First-principles data

zinc-blende hafnium carbide, [111] axis strained uniaxially by -1.2% | rev-vdW-DF2 | strain energy per atom: 1.066 meV atom⁻¹ | tension-positive uniaxial stress: -1.749 GPa
ordered Zr<sub>0.5</sub>Ti<sub>0.5</sub>PdSi<sub>2</sub> (space group Pm, #6) | PBEsol | average volume per atom: 15 A^3/atom
GaVCSn (space group P3m1, #156) | PET-OMat-S (machine-learned potential) | C<sub>44</sub>: 32.59 GPa | ν<sub>VRH</sub>: 0.343 | longitudinal acoustic velocity (polycrystalline average): 4.670 km s⁻¹ | isotropic aggregate V<sub>S</sub>: 2.285 km s⁻¹ | Debye temperature (elastic): 295.5 K
ordered Ta<sub>0.25</sub>Nb<sub>0.75</sub>N (space group R-3m, #166) | revPBE | DOS within ~0.2 eV of E<sub>F</sub>: 0.442 states/eV per atom
TiPdS4 (space group P2/m) | rVV10 | G<sub>H</sub>: 21.98 GPa | E<sub>VRH</sub>: 56.38 GPa | ν<sub>VRH</sub>: 0.283
PbGe<sub>3</sub> (space group Cm, #8) | MACE-MPA-0 (machine-learned potential) | G<sub>H</sub>: 16.24 GPa | E<sub>VRH</sub>: 43.86 GPa | ν<sub>VRH</sub>: 0.350 | longitudinal acoustic velocity (polycrystalline average): 3.312 km s⁻¹ | isotropic aggregate V<sub>S</sub>: 1.590 km s⁻¹ | Debye temperature (elastic): 176.4 K
PbGeSi<sub>14</sub> (space group P-42m, #111) | GFN1-xTB (tight binding) | average volume per atom: 23 A^3/atom
FeCo<sub>2</sub>PtNi<sub>4</sub> (space group P4mm, #99) | EAM (force field) (remark: without LO-TO splitting) | top zone-centre optical mode: 307 cm⁻¹
ordered HgSe<sub>0.25</sub>Te<sub>0.5</sub>S<sub>0.25</sub> (space group Pm, #6), ordered, space group Pm, 62% unlike pairs | Stillinger-Weber (force field) | relative energy vs. the Pm ordering with 46% heteroatomic pairs: 1.564 meV atom⁻¹
CsLaZr<sub>2</sub>Se<sub>6</sub> (space group P-6m2, #187) | PBE (remark: doubtful: it includes the strain energy of another functional's geometry) | E<sub>f</sub>: -1.4 eV atom⁻¹
Ba<sub>2</sub>CoVO<sub>6</sub> (space group Pmm2, #25) | PBE (remark: doubtful: it includes the strain energy of another functional's geometry) | E<sub>f</sub>: -2.3 eV atom⁻¹
B2 NiMn, -4.5% [111] uniaxial strain, lateral dimensions fixed | PW91 | magnetic moment: 2.1 μB per atom
CoFe (space group Cm), +1.6% uniaxial strain along [100] | LDA | DOS within ~0.2 eV of E<sub>F</sub>: 0.773 states/eV per atom | spin polarization near E<sub>F</sub>: -63.38 % | highest spin moment of any atom: 2.718 Bohr magnetons [experiment: unstrained CoFe (Pm-3m): ordered moment = 2.8 μB (for Fe, ordered alloy, approximate, neutron diffraction and magnetization)]
TaBGe2 (space group P3m1) | PET-OMat-S (machine-learned potential) | E<sub>f</sub>: 0.3 eV atom⁻¹
Cs3MnBr5 (space group I4/mcm) | PBEsol (remark: doubtful) | directional harmonic mean hole mass ⟨1/m<sub>h</sub>*⟩⁻¹: 2.122 mₑ
LiRh3Fe2O8 (space group R3m) | PBE+U | E<sub>f</sub>: -1.5 eV atom⁻¹
Pb<sub>3</sub>Ge<sub>2</sub>Si (space group P3m1, #156), at 1 GPa | LDA | DOS within ~0.2 eV of E<sub>F</sub>: 0.080 states/eV per atom
B20 cobalt monosilicide, under biaxial strain of -0.5% in the (001) plane | PBEsol0 | calculated energy gap: 0.8 eV
cubic BaTiO3 (space group Pm-3m) | PBE | mass per unit volume: 5.964 g/cm3 | mean NN distance: 2.176 Å | a: 4.019 Å | average of the 6 shortest interatomic distances from the Ti site: 2.010 Å [experiment: density = 6.02 g/cm³ (cubic), a = 4.012 Å (cubic perovskite, above 200 C)]
6H-ZnS (space group P63mc) | PBEsol | average volume per atom: 19 A^3/atom [experiment: ZnS (8-layer polytype, P63mc): volume = 19.71 Å³/atom (diffraction)]
V2CN (space group P4/mmm), on the lattice of Ti2CN | r2SCAN (remark: doubtful) | DOS within ~0.2 eV of E<sub>F</sub>: 0.893 states/eV per atom | mean Fermi speed: 2.932 10⁵ m/s | spin polarization near E<sub>F</sub>: 22.78 % | highest spin moment of any atom: 1.157 Bohr magnetons
ordered TlAlS<sub>0.5</sub>Se<sub>1.5</sub> (space group P3m1, #156), [1-100] axis strained uniaxially by -2.4% | PBEsol+D3 | directional harmonic mean hole mass ⟨1/m<sub>h</sub>*⟩⁻¹: 0.367 mₑ
manganese aluminum (space group Pm-3m, #221) | PW91 (remark: not the ground state) | highest spin moment of any atom: 2.111 Bohr magnetons [experiment: MnAl (τ, P4/mmm): ordered moment = 1.94 μB (for Mn)]
LaAgOSe (space group I4<sub>1</sub>md, #109), at 4 GPa | PET-MAD-S 1.6+D3(BJ) (machine-learned potential) | average volume per atom: 19 A^3/atom